## indium niobate [Pnc2], -2.4% (001) biaxial strain
PET-OMat-S (machine-learned potential) results
V/N: 12.5 A^3/atom
experiment: unstrained InNbO4 (P2/c): volume 11.96 Å³/atom (diffraction)

## ordered Mg0.5Zn0.5Se [P-4m2], applied [100]–[001] shear of +1.5%
r²SCAN results
strain energy: 0.528 meV/atom
stress in shear: 0.456 GPa

## Sn3TeSe5 [R3]
LDA results
theoretical bandgap: 0.00 eV

## barium gallate [P21]
HSE06 results
theoretical smallest direct gap: 4.955 eV
directionally averaged hole effective mass (harmonic mean): 1.516 m₀
polycrystalline shear modulus in the Voigt-Reuss-Hill approximation: 36.44 GPa
isotropic Young's modulus in the Voigt–Reuss–Hill (VRH) scheme: 94.49 GPa
ν_VRH: 0.297
vL (polycrystal): 4.974 km/s

## CaMg3Te4 [Pm-3m]
HSE06 results
theoretical bandgap: 0.86 eV

## copper thiophosphate [P-43m], keeping the Cu3PSe4 lattice
PET-MAD-S 1.6 (machine-learned potential) results
remark: without LO-TO splitting
highest phonon wavenumber at q = 0 (without LO–TO splitting): 371 cm⁻¹
experiment: unstrained Cu3PS4 (Pmn21): highest zone-centre phonon 539 cm⁻¹ (298 K, A' mode, IR and Raman)

## Ti3Co6NiPt2 [C2/m]
AM05 results
theoretical bandgap: 0.00 eV

## Cu4Al [C2/m]
LDA results
E_form: -0.19 eV per atom

## ordered W0.5Mo0.5S2 [P-6m2], -2% [11-20] uniaxial strain
GFN1-xTB (tight binding) results
remark: doubtful: it relaxed to a cell whose proportions differ from the given one's by over 8%; without LO-TO splitting
highest phonon wavenumber at q = 0 (without LO–TO splitting): 450 cm⁻¹

## MnCo3Ga4 [P4/mmm], +3% [001] uniaxial strain
PET-OMat-S (machine-learned potential) results
remark: doubtful: it relaxed to a cell whose proportions differ from the given one's by over 8%
V/N: 12.4 A^3/atom

## PbSn5S6 [C2/m]
SG4 results
lowest optical-branch frequency at the BZ center (negative for an imaginary mode): 40.90 cm⁻¹

## KRhSe2 [R3m], +3% biaxial strain in the (0001) plane, other dimensions held
HSE06 results
lowest optical-branch frequency at the BZ center (negative for an imaginary mode): 86.42 cm⁻¹

## Si2SnGe [Cc], -1% uniaxial strain along [001]
SevenNet-0 (machine-learned potential) results
V/N: 24.4 A^3/atom

## YZn3P3 [P63/mmc]
MN12-SX results
theoretical bandgap: 0.99 eV

## CmPt2 [Fd-3m]
PBEsol results
E_form: -1.05 eV per atom

## NaH2SI [Pmma]
r2SCAN+SOC results
V/N: 24.3 A^3/atom

## CaRu2S6 [P-31m]
MACE-MPA-0 (machine-learned potential) results
E_form: -0.54 eV per atom

## V4MnOs5 [Amm2]
RPA@r2SCAN results
mixing energy relative to V2Mn3 and V2Os3 in the I4/mmm structure: -31.62 meV/atom

## Ta4W [R-3m], -1.5% [11-20] uniaxial strain
EAM (force field) results
strain energy: 2.808 meV/atom
stress along the uniaxial loading direction (positive for tension): -3.397 GPa

## MoVW2 [F-43m]
PBEsol results
resistivity ρ at 300 K: 4.2 μΩ-cm

## Pb4GeS4Se [R3m], keeping the Pb4SnS4Se lattice
HSE06 results
remark: without LO-TO splitting
highest phonon wavenumber at q = 0 (without LO–TO splitting): 234 cm⁻¹

## MgLaCuP2 [P3m1], keeping the MgYCuP2 lattice
HSEsol results
theoretical bandgap: 0.83 eV

## V8Au [I4/mmm], -2% (001) biaxial strain
PET-OMat-S (machine-learned potential) results
remark: without LO-TO splitting
highest phonon wavenumber at q = 0 (without LO–TO splitting): 330 cm⁻¹

## SrCaIn4O8 [F-43m]
PBEsol results
remark: without LO-TO splitting
highest phonon wavenumber at q = 0 (without LO–TO splitting): 596 cm⁻¹